Calculated properties

According to HSE06, LiBaIrH6 [R3m] has a theoretical band gap of 4.48 eV.

According to r2SCAN, LiNbTe2 [P6_3/mmc, no. 194] has a theoretical band gap of 0.62 eV.

According to r2SCAN, Rh5CdZnIn37 [P4, no. 75] has a theoretical band gap of 0.00 eV.

According to rev-vdW-DF2, KNaBaH4 [I4mm, no. 107] has a theoretical band gap of 3.22 eV.

According to HSE06, Cs2KRhF6 [Fm-3m] has a theoretical band gap of 4.69 eV.

According to r2SCAN, BaMg4Si3 [P4/mmm] has a theoretical band gap of 0.00 eV.

At the GW (G0W0 from r²SCAN) level, rock-salt CaO (start: r²SCAN) shows a theoretical band gap of 6.45 eV. As measured, it has a band gap of 6.9 eV (direct, from optical data).

According to HSE06, RbAgTe [P4/nmm] has a theoretical band gap of 1.66 eV.

At the r2SCAN level, SrCdSn [Pnma, no. 62] shows a theoretical band gap of 0.00 eV.

According to HSE06, NaNO2 [Imm2, no. 44] has a theoretical band gap of 4.36 eV. In the lab, NaNO2 (Imm2) shows an optical gap of 3.22 eV (77 K, optical absorption onset).

According to r²SCAN+rVV10, Rh3SBr7 [P3m1, no. 156] has a theoretical band gap of 1.19 eV.

At the HSE06 level, BaCN2 [Pnnm, no. 58] shows a theoretical band gap of 4.76 eV.

According to HSE06, NbSeCl [R3m, no. 160] has a theoretical band gap of 1.12 eV.

At the GW (G0W0 from r²SCAN) level, WMoSeS3 [P3m1] (start: r²SCAN) shows a theoretical band gap of 1.68 eV.

According to r²SCAN+D4, HgSO3F [P-1, no. 2] has a theoretical band gap of 3.96 eV.

At the r2SCAN level, Nb3PTe3 [P6_3/m, no. 176] shows a theoretical band gap of 0.00 eV.

At the HSE06 level, Mg2TeO4F2 [C2/m] shows a theoretical band gap of 3.67 eV.

According to HSE06, Bi2IBr [C2/m, no. 12] has a theoretical band gap of 1.07 eV. Experimentally, BiBr0.5I0.5 (alloy, C2/m) has a band gap of 0.1 eV (77 K, laser ARPES on cleaved).

At the HSE06 level, ScTaO4 [I4_1md, no. 109] shows a theoretical band gap of 4.84 eV.

At the DD-RSH-CAM level, KNa2BP2 [P4_2/mnm, no. 136] shows a theoretical band gap of 3.44 eV.

According to HSE06, pyrochlore Y2Ti2O7 has a theoretical band gap of 4.50 eV.

According to HSE06, Tl3AlF6 [I4/mmm] has a theoretical band gap of 4.23 eV.

At the HSE06+D3 level, Sb2O3 [Pnma] shows a theoretical band gap of 3.85 eV. When Sb2O3 (phase not stated) is measured, the band gap is 4.2 eV.

According to r2SCAN, Ca3SbAs [R-3] has a theoretical band gap of 1.72 eV.